First-principles data

Task: estimate the PET-OMAD-S (machine-learned potential) result for δ3-MoN (-1% uniaxial strain along [0001]).
Answer: cell volume per atom 9.8 Å³/atom
When unstrained MoN (P63mc) is measured, the volume is 10.01 Å³/atom (diffraction).